Calculated properties

A (001) slab of Sc3Ag2Ga4 intermetallic [#12] (14.5 Å film) was studied in HSE06 hybrid DFT, where its work function equals 4.11 eV.

A (101) slab of tantalum germanide Ta2Ge [#140] (4.0 Å film) was studied in r2SCAN meta-GGA, where its calculated band gap equals 0.00 eV. In the lab, bulk Ta2Ge (phase not stated) shows a band gap of 0 eV (a metal, no gap).

A (110) slab of RhPdAgIn intermetallic [#216] (6.7 Å film) was studied in DFT (PBEsol), where its work function equals 4.79 eV.

Within vdW-DF-cx, an atomically thin sheet of SiSSe [#14] (3 layers) (remark: doubtful: the cell may not be fully relaxed) is found to have an electron affinity of 3.38 eV.

Within r2SCAN meta-GGA, the (100) PtSbAs surface [#14] (12.5 Å film) is found to have a work function of 4.88 eV.

Within MACE-MPA-0 (machine-learned potential), a (001) slab of zirconium sulfide Zr5S2 [#15] (6.4 Å film) is found to have a surface energy of 1.35 J/m².

A neutral Y vacancy (site 2 of 2) in calcium yttrium silicide CaY3Si8 [#115] (48-atom cell, from the pure elements) was studied in optPBE-vdW (remark: doubtful: it includes the strain energy of another functional's geometry), where its formation energy equals 2.80 eV.

An As-on-Te substitution in Mg2Cd2S3Te [#160] (1 in 4) was studied in DFT (PBEsol), where its substitution energy equals 1.41 eV.

Within PET-OMAD-S (machine-learned potential), Pb8Sn2Se6Te3S [Pm] is found to have a transverse speed of sound in a polycrystal of 1.676 km/s and an elastic Debye temperature of 180.9 K.

A (100) slab of Mn3Zn2Ga2 intermetallic [#12] (4.5 Å film) was studied in r2SCAN meta-GGA, where its magnetic moment equals 1.44 μB per atom.

Zn4SnSi3P8 [C2] was studied in HSE06 hybrid DFT, where its formation energy equals -0.33 eV per atom.

Within HSE06 hybrid DFT, the (100) RaMnSbF surface [#129] (4.5 Å film) (remark: not the ground state) is found to have a magnetic moment of 1.07 μB per atom.

Within HSE06 hybrid DFT, the (100) surface of AgCuIn2Se4 [I-42m] (14.8 Å film) is found to have a calculated band gap of 0.83 eV. When AgCuIn2Se4 (alloy, I-42d) is measured, the band gap is 1.09 eV (film, 300 K, optical transmission).

Within DFT (PBEsol), the mercury sulfide HgS [#8] is found to have a lattice constant a of 7.211 Å, a lattice constant b of 4.166 Å, a lattice constant c of 20.55 Å, a density of 7.563 g/cm³, a mean distance to the nearest neighbour of 2.548 Å and a mean distance from Hg to its 4 nearest neighbours of 2.550 Å. In experiments on HgS (alpha, P3121), the density is 8.1 g/cm³ (298 K).

Within r2SCAN meta-GGA, SrMg4 intermetallic [#87] is found to have a lowest optical phonon at the zone centre (negative if imaginary) of 45.14 cm⁻¹.

CaPt3Al2 intermetallic [#191] was studied in r2SCAN meta-GGA, where its shear modulus (Hill average) equals 77.91 GPa, its Young's modulus (Hill average) equals 198.7 GPa, its elastic constant C11 equals 248.2 GPa, its elastic constant C12 equals 73.21 GPa, its elastic constant C13 equals 104.5 GPa and its elastic constant C33 equals 272.8 GPa.